Calculated properties

Zn₂Y₂AsSbO₂ in P4mm by DFT (r2SCAN) → ρ 6.080 g/cc, average nearest-neighbor distance ⟨d_NN⟩ 2.422 Å, lattice parameter a 4.002 Å, lattice parameter c 9.163 Å, mean distance between the yttrium site and the 4 closest atoms 2.261 Å
Mg3Hg2Se5 in R3m, on the lattice of Cd3Hg2Se5 by PET-OMAD-S (machine-learned potential) → wavenumber of the lowest-lying optical phonon at the Brillouin zone centre (negative if imaginary) 17.90 cm-1
Mg3Zn2O5 in R-3m by PET-OMAD-S (machine-learned potential) (remark: without LO-TO splitting) → highest optical phonon frequency at Γ 651 cm-1
HgCd₂Se₃ in Cc, +1.5% isotropic strain within the (001) plane by DFT (r2SCAN) → lattice parameter a 7.644 Å, unit-cell parameter b 13.24 Å, lattice parameter c 7.459 Å, ρ 6.203 g/cc, average nearest-neighbor distance ⟨d_NN⟩ 2.667 Å, minimum distance from Hg to its nearest neighbors 2.686 Å
YSc₂ in P6/mmm by vdW-DF-cx → average volume per atom 25.9 Å³/atom
WCa₃O₆ in P2₁/c, shear strain of +0.75% between the [100] and [010] directions by DFT (r2SCAN) → average nearest-neighbor distance ⟨d_NN⟩ 2.037 Å, minimum distance from Ca to its nearest neighbors 2.260 Å, largest Ca–ligand distance in the first coordination shell 2.759 Å
Pd₂RaBaO₆ in P3m1 by PET-MAD-S 1.6 (machine-learned potential) (remark: without LO-TO splitting) → highest optical phonon frequency at Γ 586 cm-1
Tl₂H₂I₃Br in Fmm2, +0.5% isotropic strain within the (001) plane by hybrid DFT (HSE06) → largest H–ligand distance in the first coordination shell 1.903 Å
HfSrF₆ in Fm3̄m, relaxed from R3̄ by HSE06+BSE → E_B of the lowest-lying direct exciton 3.414 eV, lowest bright exciton energy 6.568 eV, refractive index at 589 nm including excitonic effects 1.442
ordered Sr₀.₅Ca₀.₅IBr in P1̄ by DFT-PBEsol → average volume per atom 34.7 Å³/atom
hexagonal LiIO₃ by hybrid DFT (HSE06) → calculated lowest direct band-gap energy E_dir 5.157 eV
Mn₂CuAs₂O₈ in P1̄, keeping the CuZn₂As₂O₈ lattice by hybrid DFT (HSE06) → maximum atom-resolved spin moment 4.577 μ_B
dhcp Pd in P63/mmc by GFN1-xTB (tight binding) → energy relative to the face-centred cubic (fcc) structure 13.18 meV atom⁻¹
AuNb₂C in R3̄m by DFT (r2SCAN) → lattice parameter a 3.164 Å, lattice parameter c 20.80 Å, ρ 10.91 g/cc, average nearest-neighbor distance ⟨d_NN⟩ 2.363 Å
CuNbO3 in C2/m, -3% biaxial strain in the (100) plane by hybrid DFT (HSE06) → average volume per atom 13.4 Å³/atom; vs expt.: unstrained CuNbO3 (C2/m): volume 13.54 Å³/atom (diffraction)
MgLa3Y2 in P4/mmm by DFT-PBEsol → wavenumber of the lowest-lying optical phonon at the Brillouin zone centre (negative if imaginary) 50.54 cm-1
Y4P3Se in I4/mmm by GAM → average volume per atom 23.1 Å³/atom
Sn₂Ni₂BaO₇ in I4/mmm by rigid-ion Morse (force field) (remark: not the ground state; without LO-TO splitting) → highest optical phonon frequency at Γ 720 cm-1
Sc2InYN4 in P2/m by SG4 → wavenumber of the lowest-lying optical phonon at the Brillouin zone centre (negative if imaginary) 115.6 cm-1
ordered AgAlSe₁.₅S₀.₅ in C2 by DFT-PBEsol → calculated band gap 1.27 eV
Mg3CdS4 in P-43m, -0.75% uniaxial strain along [001] by HSEsol → average volume per atom 22.8 Å³/atom
InCu₂Ba₂ in Immm by DFT (r2SCAN) → density of electronic states g(E) within roughly 0.2 eV on either side of the Fermi level 0.669 states/eV per atom, intraband plasma frequency ω_p (isotropic average) 3.475 eV, orientationally averaged ρλ figure of merit 18.74 10⁻¹⁶ Ω m²
PtNi2Si4 in R-3m, at 9 GPa by GFN1-xTB (tight binding) → average volume per atom 14.1 Å³/atom
SnLu₂CaO₆ in R3 by r2SCAN+D3(BJ) → electron band mass 0.43 m_0